DFT results

DFT (r2SCAN) predicts that IrAl [#221] has an E_f of -1.04 eV per atom. Experimentally, it has a formation enthalpy of -185 kJ/mol (by direct synthesis calorimetry).
optB86b-vdW on r2SCAN geometries gives platinum dialuminide (PtAl2) [#225] an E_f of -0.88 eV per atom. Measurements on it find a formation enthalpy of -252 kJ/mol (quoted from the de Boer and Pretorius compilations).